Calculated properties

1. cotunnite (lead(II) chloride) (Pnma), after r2SCAN+rVV10 structural relaxation: r²SCAN0 computed direct gap E_g^dir 5.98 eV; vs measured: band gap = 4.86 eV (probably a direct gap, at an unstated temperature, from optical spectra, on microcrystals embedded in NaCl)